Simulation summary

Formula & Symmetry & System & experimental value & Theory & Remark & Result \\
\hline
Na$_{3}$AuO & No. 221 & - & - & PW91 & - & Poisson's ratio (Voigt–Reuss–Hill average) 0.237; polycrystalline longitudinal sound velocity 3.524 km/s; polycrystalline transverse sound velocity 2.070 km/s; θ$_{D}$^el 253.1 K \\
Mg3Sb & Pm-3m & - & - & r²SCAN & - & Poisson's ratio (Voigt–Reuss–Hill average) 0.301; polycrystalline longitudinal sound velocity 4.559 km/s; polycrystalline transverse sound velocity 2.431 km/s; θ$_{D}$^el 287.0 K \\
half-Heusler ScPtSb & No. 216 & - & - & PBE & - & Poisson's ratio (Voigt–Reuss–Hill average) 0.294; polycrystalline longitudinal sound velocity 4.478 km/s; polycrystalline transverse sound velocity 2.419 km/s; θ$_{D}$^el 287.9 K \\
Ni & Fm-3m & - & Poisson's ratio 0.31 (293 K), longitudinal speed of sound 5814 m/s (293 K, unmagnetized, hard) & PBE & doubtful & Poisson's ratio (Voigt–Reuss–Hill average) 0.290; polycrystalline longitudinal sound velocity 6.089 km/s \\
rock-salt YSb & Fm-3m & - & - & r2SCAN+SOC & - & Poisson's ratio (Voigt–Reuss–Hill average) 0.241; polycrystalline longitudinal sound velocity 4.476 km/s; polycrystalline transverse sound velocity 2.616 km/s; θ$_{D}$^el 278.1 K \\
zinc-blende gallium antimonide & - & - & Poisson's ratio 0.248 (isotropic average of measured elastic constants), Knoop hardness 450 kgf/mm², or 4.41 GPa (25 g load, orientation-dependent), longitudinal speed of sound 4.26 km/s (298 K), transverse speed of sound 2.52 km/s, Debye temperature 266 K & r²SCAN & - & Poisson's ratio (Voigt–Reuss–Hill average) 0.245; hardness (Vickers, empirical estimate) 4.810 GPa; polycrystalline longitudinal sound velocity 4.137 km/s; polycrystalline transverse sound velocity 2.404 km/s; θ$_{D}$^el 259.0 K \\
zinc-blende gallium nitride & - & - & Knoop hardness 1830 kgf/mm², or 17.95 GPa (zincblende); GaN (P63mc): Poisson's ratio 0.23 (biaxial strain, survey of literature data, x-ray lattice strain), longitudinal speed of sound 7.8 km/s (from the single-crystal elastic constants), transverse speed of sound 4.44 km/s (from the single-crystal elastic constants), Debye temperature 600 K (298 K) & optB88-vdW & - & Poisson's ratio (Voigt–Reuss–Hill average) 0.254; hardness (Vickers, empirical estimate) 14.28 GPa; polycrystalline longitudinal sound velocity 6.998 km/s; polycrystalline transverse sound velocity 4.021 km/s; θ$_{D}$^el 582.6 K \\
altaite (lead telluride) & - & - & Poisson's ratio 0.26, longitudinal speed of sound 2910 m/s, or 2.91 km/s (300 K, ultrasonic pulse-echo), transverse speed of sound 1610 m/s (300 K, ultrasonic pulse-echo), Debye temperature 136 K (from elastic constants, ultrasonic wave velocity) & PBEsol & - & Poisson's ratio (Voigt–Reuss–Hill average) 0.246; polycrystalline longitudinal sound velocity 3.134 km/s; polycrystalline transverse sound velocity 1.818 km/s; θ$_{D}$^el 186.7 K \\
alpha-lithium oxide & - & - & - & PBEsol & - & Poisson's ratio (Voigt–Reuss–Hill average) 0.166; polycrystalline longitudinal sound velocity 9.379 km/s; polycrystalline transverse sound velocity 5.937 km/s; θ$_{D}$^el 970.8 K \\
ordered Ge$_{0.5}$Si$_{0.5}$O$_{2}$ & No. 216 & - & - & PBEsol & - & Poisson's ratio (Voigt–Reuss–Hill average) 0.359; polycrystalline longitudinal sound velocity 8.788 km/s; polycrystalline transverse sound velocity 4.125 km/s; θ$_{D}$^el 518.9 K \\
zinc-blende aluminum antimonide & - & - & Poisson's ratio 0.33 (zincblende), Knoop hardness 4 GPa, longitudinal speed of sound 4.91 km/s, transverse speed of sound 2.84 km/s, Debye temperature 292 K (zincblende, 300 K) & PBEsol & - & Poisson's ratio (Voigt–Reuss–Hill average) 0.273; hardness (Vickers, empirical estimate) 4.339 GPa; polycrystalline longitudinal sound velocity 4.679 km/s; polycrystalline transverse sound velocity 2.613 km/s; θ$_{D}$^el 280.8 K \\
GaAlO$_{3}$ & No. 221 & - & - & PBEsol & - & Poisson's ratio (Voigt–Reuss–Hill average) 0.327; polycrystalline longitudinal sound velocity 7.487 km/s; polycrystalline transverse sound velocity 3.795 km/s; θ$_{D}$^el 595.5 K \\
rock-salt InN & Fm-3m & - & InN (P63mc): Debye temperature 660 K (calorimetric, fit over narrow temperature range, heat capacity Debye fit) & LDA & - & Poisson's ratio (Voigt–Reuss–Hill average) 0.260; polycrystalline longitudinal sound velocity 6.237 km/s; polycrystalline transverse sound velocity 3.553 km/s; θ$_{D}$^el 511.3 K \\
CsCl-type CsI & Pm-3m & - & Poisson's ratio 0.255 (CsCl type, 286 K, Hill average of single-crystal elastic constants, ultrasonic pulse), longitudinal speed of sound 2.225 km/s (CsCl type, 286 K, Hill average from single-crystal constants, ultrasonic pulse), transverse speed of sound 1.267 km/s (CsCl structure, polycrystal, derived from elastic constants and density, VRH average), Debye temperature 102 K (from measurements near half the Debye temperature) & PBEsol & - & Poisson's ratio (Voigt–Reuss–Hill average) 0.244; polycrystalline longitudinal sound velocity 2.225 km/s; polycrystalline transverse sound velocity 1.294 km/s; θ$_{D}$^el 119.5 K \\
titanium orthosilicate (TiSiO$_{4}$) & No. 216 & - & - & LDA & - & Poisson's ratio (Voigt–Reuss–Hill average) 0.402; polycrystalline longitudinal sound velocity 8.963 km/s; polycrystalline transverse sound velocity 3.631 km/s; θ$_{D}$^el 450.2 K \\
B3 magnesium selenide & - & - & - & PBEsol & - & Poisson's ratio (Voigt–Reuss–Hill average) 0.358; polycrystalline longitudinal sound velocity 4.550 km/s; polycrystalline transverse sound velocity 2.139 km/s; θ$_{D}$^el 241.4 K \\
niobium monoxide (NbO) & No. 221 & - & Debye temperature 657 K (ordered defect NaCl, calorimetric, extrapolated to 0 K) & PBE & - & Poisson's ratio (Voigt–Reuss–Hill average) 0.244; polycrystalline longitudinal sound velocity 7.889 km/s; polycrystalline transverse sound velocity 4.592 km/s; θ$_{D}$^el 651.0 K \\
LiAg$_{7}$ & No. 225 & on the lattice of LiPt7 & - & LDA & - & Poisson's ratio (Voigt–Reuss–Hill average) 0.367; polycrystalline longitudinal sound velocity 4.996 km/s; polycrystalline transverse sound velocity 2.287 km/s; θ$_{D}$^el 316.3 K \\
cubic cesium cadmium chloride & No. 221 & - & - & PBEsol & - & Poisson's ratio (Voigt–Reuss–Hill average) 0.302; polycrystalline longitudinal sound velocity 3.742 km/s; polycrystalline transverse sound velocity 1.991 km/s; θ$_{D}$^el 217.9 K \\
Ag$_{2}$Y & No. 227 & on the lattice of Li2Y & - & PBE & - & Poisson's ratio (Voigt–Reuss–Hill average) 0.362; polycrystalline longitudinal sound velocity 3.185 km/s; polycrystalline transverse sound velocity 1.481 km/s; θ$_{D}$^el 172.8 K \\
rock-salt magnesium sulfide & No. 225 & - & - & PBEsol & - & Poisson's ratio (Voigt–Reuss–Hill average) 0.217; polycrystalline longitudinal sound velocity 7.524 km/s; polycrystalline transverse sound velocity 4.524 km/s; θ$_{D}$^el 575.4 K \\
zinc-blende gallium phosphide & No. 216 & - & Poisson's ratio 0.31 (single crystal), Knoop hardness 964 kgf/mm² (zincblende), longitudinal speed of sound 6.32 km/s (298 K), transverse speed of sound 3.75 km/s, Debye temperature 444 K (from the low-temperature elastic constants, on a single crystal) & optB88-vdW & - & Poisson's ratio (Voigt–Reuss–Hill average) 0.230; hardness (Vickers, empirical estimate) 7.556 GPa; polycrystalline longitudinal sound velocity 5.995 km/s; polycrystalline transverse sound velocity 3.549 km/s; θ$_{D}$^el 423.9 K \\
cubic boron arsenide & No. 216 & - & Poisson's ratio 0.22 (cubic), microindentation hardness 19 GPa, Debye temperature 800 K (zincblende) & r²SCAN & - & Poisson's ratio (Voigt–Reuss–Hill average) 0.136; hardness (Vickers, empirical estimate) 20.67 GPa; polycrystalline longitudinal sound velocity 7.907 km/s; polycrystalline transverse sound velocity 5.134 km/s; θ$_{D}$^el 700.5 K \\
KLaTi$_{2}$O$_{6}$ & No. 225 & - & - & r²SCAN & - & Poisson's ratio (Voigt–Reuss–Hill average) 0.251; polycrystalline longitudinal sound velocity 8.269 km/s; polycrystalline transverse sound velocity 4.770 km/s; θ$_{D}$^el 691.1 K \\
YPb$_{3}$ & No. 221 & - & - & r²SCAN & - & Poisson's ratio (Voigt–Reuss–Hill average) 0.414 \\
alpha-germanium & - & - & Poisson's ratio 0.27 (diamond, 300 K), Knoop hardness 7.65 GPa, longitudinal speed of sound 5400 m/s, transverse speed of sound 3.1 km/s (293 K), Debye temperature 362 K (value at 0 K) & r²SCAN & - & Poisson's ratio (Voigt–Reuss–Hill average) 0.198; hardness (Vickers, empirical estimate) 8.321 GPa; polycrystalline longitudinal sound velocity 5.274 km/s; polycrystalline transverse sound velocity 3.235 km/s; θ$_{D}$^el 374.4 K \\
Li$_{6}$MnCl$_{8}$ & No. 225 & - & - & RPBE & - & Poisson's ratio (Voigt–Reuss–Hill average) 0.230; polycrystalline longitudinal sound velocity 4.545 km/s; polycrystalline transverse sound velocity 2.691 km/s; θ$_{D}$^el 326.5 K \\
half-Heusler YNiBi & - & - & - & PBE & - & Poisson's ratio (Voigt–Reuss–Hill average) 0.246; polycrystalline longitudinal sound velocity 4.091 km/s; polycrystalline transverse sound velocity 2.374 km/s; θ$_{D}$^el 276.6 K \\
cesium lead iodide (CsPbI$_{3}$) & No. 221 & - & - & PBE & - & Poisson's ratio (Voigt–Reuss–Hill average) 0.298; polycrystalline longitudinal sound velocity 2.336 km/s; polycrystalline transverse sound velocity 1.252 km/s; θ$_{D}$^el 110.9 K \\
cubic Laves phase lanthanum dialuminide & - & - & Debye temperature 331 K (calorimetric) & LDA & - & Poisson's ratio (Voigt–Reuss–Hill average) 0.223; polycrystalline longitudinal sound velocity 5.268 km/s; polycrystalline transverse sound velocity 3.144 km/s; θ$_{D}$^el 373.1 K \\
AuCu3-type lanthanum tristannide & - & - & Debye temperature 205 K (calorimetric, experimental value quoted from Bucher et al.) & r²SCAN & - & Poisson's ratio (Voigt–Reuss–Hill average) 0.287; polycrystalline longitudinal sound velocity 3.658 km/s; polycrystalline transverse sound velocity 1.998 km/s; θ$_{D}$^el 219.7 K \\
sulvanite-type Cu3TaS4 & P-43m & - & - & PBEsol & - & Poisson's ratio (Voigt–Reuss–Hill average) 0.249; polycrystalline longitudinal sound velocity 3.989 km/s; polycrystalline transverse sound velocity 2.307 km/s; θ$_{D}$^el 280.4 K \\